Simulation summary

wurtzite boron phosphide, (11$\bar{2}$0) in-plane biaxial strain of -1.2% | rSCAN | atomic volume: 11.3 Å3/atom; vs experimental value: unstrained BP (F-43m): volume 11.68 Å³/atom (diffraction)
fcc iridium | DFT-PBEsol | atomic volume: 14.0 Å3/atom; vs experimental value: volume 14.15 Å³/atom (diffraction)